Computed values

RbCd2BO3Cl2 [R32] was studied in r2SCAN+D3(BJ), where its one-third of the trace of the high-frequency dielectric tensor equals 2.422, its zero-frequency electronic refractive index (directional average) equals 1.556 and its refractive index difference n$_{e}$ − n$_{o}$ equals -0.004.
Within hybrid DFT (HSE06), TlHSnF$_{6}$ [P1] is found to have a calculated E$_{g}$ of 5.3 eV.
HfZrSn [I4mm] was studied in OFR2, where its volume equals 22 Å^3/atom.
Ga$_{3}$RuMg$_{3}$Ge$_{2}$ [P$\bar{6}$2m] was studied in DFT-PBEsol, where its lowest Γ-point phonon frequency excluding acoustic modes (imaginary reported as negative) equals 95.28 cm⁻¹.
Within r2SCAN0, Sr2GeO4 [Ama2] (-1% biaxial strain in the (010) plane) is found to have a calculated lowest direct band-gap energy E$_{dir}$ of 6.024 eV.
In experiments on ZrN (Fm-3m), the volume is 11.99 Å³/atom (diffraction). rock-salt ZrN [Fm-3m] was studied in rVV10, where its volume equals 12 Å^3/atom.
Within DFT (r2SCAN), CuZrSi$_{2}$ [P4/nmm] (remark: without LO-TO splitting) is found to have a highest optical phonon frequency at Γ of 360 cm⁻¹.
Within HISS, CdCuLu [P6$_{3}$/mmc] is found to have a lowest Γ-point phonon frequency excluding acoustic modes (imaginary reported as negative) of 73.87 cm⁻¹.
Within DFT-PBEsol, Sn2HfSiO8 [Cmmm] is found to have an ε(0) of 24.
Within DFT-PBEsol, TiSi$_{3}$C$_{4}$ [P3m1] (+2.4% strain applied along the [0001] axis) is found to have a total energy per atom referenced to zero strain of 8.102 meV atom⁻¹ and a longitudinal stress in uniaxial tension (+) or compression (−) of 9.887 GPa.
SnCs$_{2}$Cl$_{4}$I$_{2}$ [I4/mmm] was studied in TM, where its ΔE$_{f}$ equals -1.5 eV atom⁻¹.
Within DFT-PBEsol, Al$_{4}$P$_{2}$AsSb [R3m] ((0001) plane strained biaxially by -1.5%) is found to have a volume of 23 Å^3/atom.
Within MS0, KCsH$_{2}$I$_{4}$ [I422] is found to have a calculated lowest direct band-gap energy E$_{dir}$ of 4.231 eV.
Within DFT-PBEsol, Rh$_{2}$Pt [Cmcm] is found to have a lowest Γ-point phonon frequency excluding acoustic modes (imaginary reported as negative) of 103.8 cm⁻¹, an EPC constant λ of 0.597 and a conduction-electron mean free path at 300 K of 3.540 nm.
Within DFT (r2SCAN), SnNa$_{2}$MgSSe$_{3}$ [Cm] is found to have a lowest Γ-point phonon frequency excluding acoustic modes (imaginary reported as negative) of 56.65 cm⁻¹.
Ge$_{7}$Si$_{5}$C$_{2}$ [R3m] was studied in DFT-PBEsol, where its Debye temperature derived from elastic moduli equals 445.3 K.
NaLa2TaO6 [P21/c] (+1.5% shear strain between [010] and [100]) was studied in DFT-PBEsol, where its calculated E$_{g}$ equals 4.0 eV.
Within DFT-PBEsol, InGaTeS5 [P1] is found to have a calculated E$_{g}$ of 1.7 eV.
Ga$_{2}$Ru$_{2}$YC [P4/mmm] was studied in BLYP, where its DOS within ~0.2 eV of E$_{F}$ equals 0.529 states/eV per atom.
Within rev-vdW-DF2, Zn$_{2}$Pt$_{2}$CuLa [Cccm] (remark: doubtful: it includes the strain energy of another functional's geometry) is found to have a ΔE$_{f}$ of -0.6 eV atom⁻¹.
Measurements on unstrained HfN (Fm-3m) find a volume of 11.53 Å³/atom (diffraction). rock-salt HfN [Fm-3m] (-1% biaxial strain in the (111) plane) was studied in PET-OMat-S (machine-learned potential), where its volume equals 12 Å^3/atom.
Within rVV10, Mo3WS12 [P4] is found to have a ΔE$_{f}$ of -0.5 eV atom⁻¹.
GaInSc$_{2}$N$_{4}$ [R3m] (+2.4% strain applied along the [0001] axis) was studied in DD-r2SCANH, where its calculated E$_{g}$ equals 1.9 eV.
Within hybrid DFT (HSE06), LaSr$_{2}$AgSe$_{4}$ [P2/m] (remark: without LO-TO splitting) is found to have a highest optical phonon frequency at Γ of 175 cm⁻¹.
CrV$_{3}$B$_{2}$ [Fmm2] was studied in DFT-PBEsol, where its volume equals 10 Å^3/atom.
ScGe (scandium monogermanide) [Cmcm] was studied in HISS, where its calculated E$_{g}$ equals 0.0 eV.
Hg3ZnS2Te2 [Pmm2] (+1.2% biaxial strain in the (001) plane) was studied in hybrid DFT (HSE06), where its calculated lowest direct band-gap energy E$_{dir}$ equals 0.263 eV.
Within GAM, Ba$_{4}$SiP [P4/mmm] is found to have a DOS within ~0.2 eV of E$_{F}$ of 0.649 states/eV per atom.
MoNa$_{2}$Br$_{6}$ [R$\bar{3}$] (-3% strain applied along the [11$\bar{2}$0] axis) was studied in hybrid DFT (HSE06), where its largest on-site spin moment equals 1.658 μB.
Pb$_{3}$SSe$_{2}$ [P$\bar{3}$m1] was studied in DFT (r2SCAN) (remark: doubtful), where its average electron effective mass equals 0.15 mₑ.
Experimentally, TeO2 (P41212) has a highest zone-centre phonon of 786 cm⁻¹ (at 85 K, by Raman scattering, on a single crystal). Within r2SCAN+D3(BJ), TeO$_{2}$ (tellurium(IV) oxide) [Aea2] (remark: without LO-TO splitting) is found to have a highest optical phonon frequency at Γ of 642 cm⁻¹.
Within optB86b-vdW, D022 Pd$_{3}$Nb [I4/mmm] ((110) plane strained biaxially by -0.5%) is found to have a DOS within ~0.2 eV of E$_{F}$ of 0.492 states/eV per atom, an average band velocity magnitude at E$_{F}$ of 4.477 10⁵ m/s, a total energy per atom referenced to zero strain of 0.959 meV atom⁻¹ and a mean biaxial stress (tension positive) of -1.967 GPa.